First-principles data

Sn2Pb2MgSe5 [No. 160] | DFT (r2SCAN) | atomic volume: 26.9 Å³/atom
Ti2Zr2O [P4/mmm] | OFR2 | atomic volume: 16.4 Å³/atom
rock-salt SrO, +2% equibiaxial strain in (110) | DFT (PBEsol) | atomic volume: 17.2 Å³/atom; vs experiment: unstrained SrO (Fm-3m): volume 17.01 Å³/atom (diffraction)
Pb4HgS3Se2 [No. 139] | hybrid DFT (HSE06) | atomic volume: 27.4 Å³/atom
PdFe2 [No. 164] | DFT (PBEsol) | net magnetic moment μ: 1.98 μ_B/atom
SnHfCa3O7 [No. 107] | evGW0@r2SCAN | calculated Eg: 5.12 eV
Mn2BaAs2 [No. 139], -1% equibiaxial strain in (100) | DFT (PBEsol) | net magnetic moment μ: 0.00 μ_B/atom
Sn3Si2GeN8 [Cm], at 10 GPa | GW (G0W0@PBEsol) | calculated Eg (direct): 2.488 eV
Ag4Pd2Ti [No. 12], uniaxial strain ε = -0.5% along [010] | DFT (PBEsol) | atomic volume: 15.8 Å³/atom
RhV7 [No. 139], -3% equibiaxial strain in (001) | DFT (r2SCAN) (remark: doubtful: the average over energy may be far from the value at the Fermi level itself, and can even change the other way) | electronic density of states near the Fermi level (within about 0.2 eV): 0.813 states/eV per atom
MgLu2B6 [P6/mmm], P6/mmm order with 67% unlike pairs | MACE-MPA-0 (machine-learned potential) | atomic volume: 10.5 Å³/atom
zinc-blende CdSe [No. 216], +1.6% equibiaxial strain in (110) | GW (G0W0@HSE06) | calculated Eg (direct): 1.698 eV; vs experiment: unstrained CdSe (sphalerite, F-43m): band gap 1.7 eV (300 K, direct)
Mo8Hf [No. 139] | PET-OMat-S (machine-learned potential) | incompressibility: 226 GPa
Zr3HfSTe7 [No. 156] | HSE12 | calculated Eg: 0.00 eV
Cu3W13 [Amm2] | optB88-vdW (remark: doubtful: it includes the strain energy of another functional's geometry) | formation energy from the elements: 0.26 eV per atom
Ru3ZrN4 [No. 65], external pressure of 3 GPa | DFT (PBEsol) | atomic volume: 9.9 Å³/atom